At the Boltzmann equation in r²SCAN+U level, CuBe4CoO6 (R-3m, No. 166) (temperature: 300) shows an average κ_lat (r2SCAN+U, 300 K) of 122.7 W m⁻¹ K⁻¹, a lowest directional κ_L at 300 K (r2SCAN+U, phonon BTE) of 41.02 W m⁻¹ K⁻¹, a lattice thermal conductivity anisotropy κ_max/κ_min at 300 K (r2SCAN+U, BTE) of 3.99, an average frequency-normalised phonon broadening at 300 K from r2SCAN+U Boltzmann transport calculations of 0.32 % and a κ_C/(κ_P + κ_C) at T = 300 K (r2SCAN+U phonon BTE) of 0.17 %. At the Boltzmann equation in r²SCAN+U level, Mg4VO5 (R-3m, No. 166) (temperature: 300) (remark: without scattering by spins) shows an average κ_lat (r2SCAN+U, 300 K) of 27.5 W m⁻¹ K⁻¹ and a lowest directional κ_L at 300 K (r2SCAN+U, phonon BTE) of 19.05 W m⁻¹ K⁻¹. According to Boltzmann equation in r²SCAN+U, FeAl(BO3)2 (R-3, No. 148) (temperature: 300) (remark: without scattering by spins) has an average κ_lat (r2SCAN+U, 300 K) of 21.0 W m⁻¹ K⁻¹, a lowest directional κ_L at 300 K (r2SCAN+U, phonon BTE) of 18.93 W m⁻¹ K⁻¹ and a lattice thermal conductivity anisotropy κ_max/κ_min at 300 K (r2SCAN+U, BTE) of 1.17. According to Boltzmann equation in r²SCAN+U, NiCr2O7 (P21, No. 4) (temperature: 300) (remark: without scattering by spins) has an average κ_lat (r2SCAN+U, 300 K) of 1.70 W m⁻¹ K⁻¹, a lowest directional κ_L at 300 K (r2SCAN+U, phonon BTE) of 1.38 W m⁻¹ K⁻¹ and a lattice thermal conductivity anisotropy κ_max/κ_min at 300 K (r2SCAN+U, BTE) of 1.61. At the Boltzmann equation in r²SCAN+U level, NiMn(BO3)2 (R-3, No. 148) (temperature: 300) (remark: without scattering by spins) shows an average κ_lat (r2SCAN+U, 300 K) of 24.5 W m⁻¹ K⁻¹, a lowest directional κ_L at 300 K (r2SCAN+U, phonon BTE) of 19.22 W m⁻¹ K⁻¹ and a lattice thermal conductivity anisotropy κ_max/κ_min at 300 K (r2SCAN+U, BTE) of 1.41. According to Boltzmann equation in r²SCAN+U, V3B7O13I (F-43c, No. 219) (temperature: 300) (remark: without scattering by spins) has an average κ_lat (r2SCAN+U, 300 K) of 3.29 W m⁻¹ K⁻¹, a lowest directional κ_L at 300 K (r2SCAN+U, phonon BTE) of 3.29 W m⁻¹ K⁻¹ and a lattice thermal conductivity anisotropy κ_max/κ_min at 300 K (r2SCAN+U, BTE) of 1.00. As measured, CuCrO2 (R-3m) has a thermal conductivity of 5.5 W/(m K) (polycrystal, 300 K). At the Boltzmann equation in r²SCAN+U level, 2H delafossite CuCrO2 (temperature: 300) (remark: without scattering by spins) shows an average κ_lat (r2SCAN+U, 300 K) of 67.5 W m⁻¹ K⁻¹, a lowest directional κ_L at 300 K (r2SCAN+U, phonon BTE) of 62.06 W m⁻¹ K⁻¹ and a lattice thermal conductivity anisotropy κ_max/κ_min at 300 K (r2SCAN+U, BTE) of 1.26. At the Boltzmann equation in r²SCAN+U level, SrPbCu4O4 (P21/c, No. 14) (temperature: 300) shows an average κ_lat (r2SCAN+U, 300 K) of 1.16 W m⁻¹ K⁻¹, a lowest directional κ_L at 300 K (r2SCAN+U, phonon BTE) of 0.96 W m⁻¹ K⁻¹, a lattice thermal conductivity anisotropy κ_max/κ_min at 300 K (r2SCAN+U, BTE) of 1.44, an average frequency-normalised phonon broadening at 300 K from r2SCAN+U Boltzmann transport calculations of 3.71 % and a κ_C/(κ_P + κ_C) at T = 300 K (r2SCAN+U phonon BTE) of 29.58 %. According to Boltzmann equation in r²SCAN+U, AlWO4 (C2/m, No. 12) (temperature: 300) has an average κ_lat (r2SCAN+U, 300 K) of 32.8 W m⁻¹ K⁻¹, a lowest directional κ_L at 300 K (r2SCAN+U, phonon BTE) of 19.20 W m⁻¹ K⁻¹, a lattice thermal conductivity anisotropy κ_max/κ_min at 300 K (r2SCAN+U, BTE) of 2.32, an average frequency-normalised phonon broadening at 300 K from r2SCAN+U Boltzmann transport calculations of 0.90 % and a κ_C/(κ_P + κ_C) at T = 300 K (r2SCAN+U phonon BTE) of 1.00 %. According to Boltzmann equation in r²SCAN+U, trirutile Ta2VO6 (temperature: 300) (remark: without scattering by spins) has an average κ_lat (r2SCAN+U, 300 K) of 9.91 W m⁻¹ K⁻¹, a lowest directional κ_L at 300 K (r2SCAN+U, phonon BTE) of 9.15 W m⁻¹ K⁻¹ and a lattice thermal conductivity anisotropy κ_max/κ_min at 300 K (r2SCAN+U, BTE) of 1.12.